Calculated properties

1. AlGa2PAs2 in I-4m2: PBEsol (remark: without LO-TO splitting) highest zone-center phonon frequency 387 cm⁻¹
2. rhombohedral AgIrS$_{2}$ (silver iridium sulfide) in R$\bar{3}$m: vdW-DF3-opt1 formation energy -0.24 eV per atom
3. tetragonal Zn$_{4}$SeS$_{2}$Te in I$\bar{4}$, biaxial ε$_{∥}$ = +1%, (100) plane: HISS calculated smallest direct gap 2.978 eV
4. rhombohedral HfNF in R$\bar{3}$m: PET-MAD-S 1.6 (machine-learned potential) elastic constant C44 95.80 GPa, Poisson's ratio (Hill average) 0.351, longitudinal speed of sound in a polycrystal 5.274 km/s, transverse speed of sound in a polycrystal 2.524 km/s, elastic Debye temperature 374.2 K
5. tetragonal RhCu$_{2}$In intermetallic in I$\bar{4}$m2: PBEsol resistivity times mean free path, ρλ (mean over directions) 10.29 10⁻¹⁶ Ω m², resistivity times mean free path, ρλ (in the basal plane) 13.99 10⁻¹⁶ Ω m², resistivity times mean free path, ρλ (along c) 6.733 10⁻¹⁶ Ω m², Poisson's ratio (Hill average) 0.367, longitudinal speed of sound in a polycrystal 4.729 km/s, transverse speed of sound in a polycrystal 2.169 km/s
6. monoclinic ScInAl$_{2}$N$_{4}$ (scandium indium aluminum nitride) in C2/m: PET-OMat-S+D3(BJ) (machine-learned potential) shear modulus (Hill average) 145.6 GPa, Young's modulus (Hill average) 358.4 GPa, Poisson's ratio (Hill average) 0.231, longitudinal speed of sound in a polycrystal 8.638 km/s, transverse speed of sound in a polycrystal 5.111 km/s, elastic Debye temperature 781.2 K
7. monoclinic Sr$_{2}$N$_{2}$H in C2/c: AM05 formation energy -0.75 eV per atom
8. monoclinic Cd$_{7}$S$_{4}$TeSe$_{2}$ in Cm: SevenNet-l3i5 (machine-learned potential) lowest optical phonon at the zone centre (negative if imaginary) 26.28 cm⁻¹
9. LaSF in P4/nmm: r2SCAN elastic constant C33 140.3 GPa, elastic constant C44 49.76 GPa, Poisson's ratio (Hill average) 0.292, longitudinal speed of sound in a polycrystal 5.415 km/s, transverse speed of sound in a polycrystal 2.934 km/s, elastic Debye temperature 365.0 K
10. Ti2MoSi in P42/mmc: LAK calculated band gap 0.00 eV
11. vacancy-ordered double perovskite rubidium hexachlorostannate: r2SCAN+SOC formation energy -1.76 eV per atom [experiment: formation enthalpy -1529 kJ/mol (powder, 298 K, solution calorimetry)]
12. tetragonal CoPtSi$_{4}$ (cobalt platinum silicide) in P4/mmm: HSE06 volume 14.0 Å³ per atom
13. Sn2Y2Cu2As3P in Cm: PET-MAD-S 1.6 (machine-learned potential) bulk modulus 69 GPa
14. monoclinic K$_{2}$AcAlSe$_{4}$ (potassium actinium aluminum selenide) in P2/m: PBEsol lowest optical phonon at the zone centre (negative if imaginary) 47.19 cm⁻¹
15. CuHg2GaSeS3 in P1: r2SCAN highest zone-centre vibration of the computed cell 332.5 cm⁻¹, energy of mixing from CuHg2GaSe4 and CuHg2GaS4 in the I-4 structure 2.537 meV/atom
16. orthorhombic MoCoRh$_{5}$In intermetallic in Pmmm: PET-OMat-S (machine-learned potential) lowest optical phonon at the zone centre (negative if imaginary) 111.5 cm⁻¹
17. cubic TaW$_{2}$ intermetallic in Fd$\bar{3}$m: AM05 volume 17.0 Å³ per atom
18. tetragonal WPt$_{4}$Al$_{3}$ intermetallic in P4/mmm: PET-OMat-S (machine-learned potential) shear modulus (Hill average) 66.86 GPa, Young's modulus (Hill average) 181.1 GPa, elastic constant C11 307.9 GPa, elastic constant C12 138.1 GPa, elastic constant C13 175.6 GPa, elastic constant C33 266.9 GPa
19. trigonal CdPbSeTe in P3m1, P = 4.5 GPa: HSEsol calculated band gap 0.26 eV
20. rhombohedral In$_{6}$WO$_{12}$ (indium tungsten oxide) in R$\bar{3}$: PBEsol static dielectric constant 39.6
21. triclinic Y$_{2}$W$_{2}$O$_{9}$ (yttrium tungsten oxide) in P$\bar{1}$: PBEsol formation energy -2.81 eV per atom
22. triclinic AgCdVSO$_{3}$ in P1: HSE06 calculated smallest direct gap 3.243 eV, hole mass (harmonic mean over directions) 1.543 m_e
23. ordered ZrS0.5Se0.5Te in P3m1: r2SCAN+D3(BJ) (remark: without LO-TO splitting) highest zone-center phonon frequency 290 cm⁻¹
24. VNiSb in F-43m, at 2.5 GPa: LDA (remark: without LO-TO splitting) highest zone-center phonon frequency 247 cm⁻¹
25. rhombohedral SrHfF$_{6}$ (strontium hafnium fluoride) in R$\bar{3}$m: LDA (remark: doubtful: it includes the strain energy of another functional's geometry) formation energy -4.04 eV per atom
26. rhombohedral Mn$_{3}$W$_{3}$Si$_{2}$ (manganese tungsten silicide) in R32: HSE06 (remark: doubtful: a missing or small moment may come from starting with too little spin, or none) formation energy 0.58 eV per atom
27. tetragonal NiZn$_{8}$ intermetallic in I4/mmm: LDA density of states within about 0.2 eV of the Fermi level 0.299 states/eV per atom
28. K2CaMgAs2 in P-4m2: HSE06 (remark: without LO-TO splitting) highest zone-center phonon frequency 256 cm⁻¹
29. trigonal BaMgAsH in P3m1: PBEsol volume 21.4 Å³ per atom
30. Ba4PCl5 in Immm: PBEsol (remark: doubtful) mean electron effective mass 0.52 electron masses
31. orthorhombic CsRbPb$_{2}$I$_{6}$ (cesium rubidium lead iodide) in Pmn2$_{1}$: PBEsol+D3 mean electron effective mass 0.49 electron masses
32. cubic Ti$_{3}$Sn intermetallic in Pm$\bar{3}$m: r2SCAN volume 17.9 Å³ per atom